At the DFT (PBE) level, zinc incorporated on the indium sublattice (next to 10 In and 2 Sn) in SnIn3 (Cmmm, #65) (1/24 substitution) shows an a of 6.930 Å, a length of lattice vector b of 8.774 Å, a cell length c of 3.587 Å, a ⟨d⟩ from the doped site to its 12 NNs of 3.315 Å and a ΔV/V (per-atom volumes) of -1.114 %. According to EAM (force field), Fe8WMo2Ti (P3m1, #156) has a V/N of 13.1 Å3/atom. At the DFT (PBEsol) level, Al2In2ScN5 (R3m, #160) shows a Hill shear modulus of 57.92 GPa, an E_Hill of 154.8 GPa, an elastic stiffness coefficient c11 of 259.2 GPa and an elastic stiffness coefficient c12 of 109.1 GPa. According to DFT-LDA, the (11-20) face of AlGaSb2 (R3m, #160) (film 6.6 angstroms in thickness) (remark: doubtful: the gap is so narrow that the bands may be crossed or inverted) has a theoretical lowest direct bandgap of 0.318 eV. According to optB88-vdW, molysite (FeCl3) (R-3) (remark: not the ground state) has a theoretical band-gap energy of 0.33 eV. At the DFT (PBE) level, germanium incorporated on the gallium sublattice in Al2GaInO6 (R3, #146) (1/4 substitution) shows an a of 5.102 Å, a cell length c of 13.62 Å, a ⟨d⟩ from the doped site to its 6 NNs of 2.000 Å and a ΔV/V (per-atom volumes) of 1.047 %. According to r2SCAN meta-GGA, neutral aluminum on the scandium site in AlSc2N3 (I4/mmm, #139) (30-atom supercell, referenced to the pure elements) (remark: doubtful: it includes the strain energy of another functional's geometry) has a formation enthalpy of 1.80 eV. At the PET-MAD-S 1.6 (machine-learned potential) level, the (010) surface of Sc2In2AlN5 (Imm2) (9.2 Å film) shows a surface energy of 1.07 J/m2. At the DFT (PBE) level, SnGe5Si2 (R3m, #160) shows an a of 4.095 Å and a cell length c of 40.31 Å. At the DFT (PBE) level, the (001) face of karrooite (Ti2MgO5) (film 10.0 angstroms in thickness) shows a theoretical lowest direct bandgap of 2.625 eV. When bulk Ti2MgO5 (Cmcm) is measured, the band gap is 3.6 eV (298 K). According to WC, TiV3O8 (Cmmm) has a DOS within ~0.4 eV of E_F of 0.450 states/eV per atom, a spin polarization ratio near the Fermi energy of 89.44 % and a maximum atom-resolved spin moment of 0.980 μ_B. According to r2SCAN meta-GGA, a neutral strontium self-interstitial in rock-salt SrO (Fm-3m, #225) (calculated in a cell of 32 atoms) has a max. displacement of host atoms of 0.500 Å. According to LDA (VWN), Hf substituting for Zr in ZrTiN2 (R-3m) (25% Hf) has a DOS within ~0.4 eV of E_F of 0.364 states/eV per atom. At the PET-OMat-S (machine-learned potential) level, Cu shows a bulk modulus B_0 of 145 GPa. When it is measured, the bulk modulus is 142 GPa (0 K). According to revPBE, a 2D sheet of GaS (P-6m2, #187) (1L) has an E_vac − E_VBM of 6.14 eV. Measurements on GaS (P63/mmc) find an ionisation energy of 6.5 eV (ultraviolet photoemission in ultrahigh vacuum). According to PW91, Ba2HfZrO6 (P4/mmm) has an elastic stiffness coefficient c44 of 91.89 GPa. According to r2SCAN meta-GGA, the (001) face of CaC2-type BaO2 (film 16.9 angstroms in thickness) has an E_vac − E_VBM of 4.64 eV. At the DFT (PBE) level, LaIr2 (Fd-3m) shows an a of 7.739 Å. In experiments on LaIr2 (Fd-3m), a = 7.694 Å (single crystal, single-crystal X-ray diffraction). At the DFT (PBE) level, PdPtGe2 (Pmn21, #31) shows a DOS within ~0.4 eV of E_F of 0.276 states/eV per atom. According to r2SCAN meta-GGA, a neutral vacant chromium site in Cr4AlCuS8 (I-4m2, #119) (28-atom supercell, referenced to the pure elements) (remark: doubtful: it includes the strain energy of another functional's geometry) has a formation enthalpy of 4.54 eV. At the DFT-LDA level, the (100) face of Cu2Ni (C2/m, #12) (film 7.6 angstroms in thickness) (remark: doubtful: it includes the strain energy of another functional's geometry) shows a surface energy of 2.93 J/m2. At the MACE-MPA-0+D3(BJ) (machine-learned potential) level, ZnMg3Si2O8 (P-3m1, #164) shows an elastic stiffness coefficient c44 of 67.35 GPa, a ν (Hill average) of 0.324, a longitudinal acoustic velocity (polycrystalline average) of 7.087 km/s, a v_t (polycrystal) of 3.614 km/s and a Θ_D (elastic) of 549.1 K. At the DFT (PBEsol) level, B1 ScP shows a theoretical energy gap between occupied and unoccupied states of 0.000 eV. According to PET-OMAD-S (machine-learned potential), the (100) face of Pd2LaSb2 (P4/nmm, #129) (film 9.4 angstroms in thickness) has a surface energy of 0.73 J/m2.